Computed values

At the r2SCAN meta-GGA level, YSc2H6 in #139 shows a calculated energy gap of 0.00 eV.
At the HSE06 hybrid DFT level, Li5Tl3Br12 in P-1 shows a calculated energy gap of 2.36 eV.
At the HSEsol level, CsCl-type CsAu in #221 shows a calculated energy gap of 1.05 eV. In the lab, it shows a band gap of 2.5 eV.
At the r2SCAN+rVV10 level, tetragonal CoSe shows a calculated energy gap of 0.00 eV.